Simulation summary

crystal	space group	case	experiment	theory	remark	volume [Å³/atom]
ZnInPTe	No. 160	-	-	PET-OMAD-S (machine-learned potential)	-	26.7
Ga₂Al₃O₈	No. 12	-	-	r²SCAN	-	9.7
vacancy-ordered double perovskite K₂SnCl₆	No. 225	-	volume = 27.64 Å³/atom (diffraction)	PET-MAD-S 1.6 (machine-learned potential)	-	27.8
Sr₂CuNiO₃Se	No. 129	-	-	SOGGA	-	14.6
Sc4In3Ge	Pmm2	-	-	MACE-MPA-0 (machine-learned potential)	-	23.0
antiperovskite Ca₃SnO	No. 221	uniaxial [111] strain of -1.5%	unstrained Ca3SnO (Pm-3m): volume = 22.59 Å³/atom (diffraction)	MACE-MPA-0 (machine-learned potential)	-	22.9
Fe₃Pt₄Si	No. 139	-	-	HSE	-	14.2
ordered Ta₀.₅Nb₀.₅	No. 123	-	-	r²SCAN	-	18.0
BaYPdNiO₅	No. 99	P = 5 GPa	-	r²SCAN	-	12.4
Ti2Fe2Rh2AlGa	P-4m2	-	-	WC	-	13.0
Ni3RhPt2	P3m1	-	-	HISS	doubtful	13.6
C₆H₄F₄I₂N₂	No. 2	-	volume = 15.10 Å³/atom (180 K, diffraction)	rVV10	-	14.3
Rh2NiAl4	R-3m	-4.5% biaxial strain in the (0001) plane	-	GGA-PBEsol	-	13.5
PbCd3S4	Pm	-	-	HSE	-	27.6
LaCuGe	No. 187	-	-	SCAN	-	21.6
Pb₆CdSnSe₈	No. 10	uniaxial [100] strain of -1.5%	-	BEEF-vdW	-	29.7
Mg3Cd2Zn3O8	Cm	at 3 GPa	-	GGA-PBEsol	-	12.6
C₆H₁₅N₃O₇	No. 4	-	volume = 8.63 Å³/atom (98 K, diffraction)	PET-OMat-S+D3(BJ) (machine-learned potential)	-	8.6
CuN₂	No. 166	-	-	r²SCAN+D3(BJ)	-	8.9
W₃In	No. 123	-	-	HISS	-	16.9
A15 V₃Au	-	uniaxial [001] strain of +1%	unstrained V3Au (Pm-3m): volume = 15.57 Å³/atom (diffraction)	r²SCAN	-	14.3
Ga2B2N3P	R3m	-	-	rev-vdW-DF2	-	10.3
SnVF₅	No. 71	↑↓↑↓ spin stacking of (110) planes	-	r²SCAN	-	16.2
GeI3	R-3	at 4 GPa	-	r²SCAN+D3(BJ)	-	33.9
NbCoNiAl	No. 216	-	-	SevenNet-l3i5 (machine-learned potential)	-	13.3
V2SiAs2S2	P-6m2	-	-	r²SCAN	-	17.7
VGaS2	R-3m	-	-	r²SCAN	-	17.9
Nb₂MoRu	No. 225	-	-	SOGGA11	-	16.0
C₁₀H₁₀O₄S₂	No. 2	-	volume = 10.29 Å³/atom (296 K, diffraction)	r²SCAN+D3(BJ)	-	9.7
Ag₂CuSbSe₄	No. 42	-	-	PET-OMAD-S (machine-learned potential)	-	25.0
Pb₃MgHg₂Te₆	No. 65	P = 2 GPa	-	MACE-MPA-0 (machine-learned potential)	-	30.8
Ag5Al4	Immm	-1.2% biaxial strain in the (010) plane	-	r²SCAN	-	16.4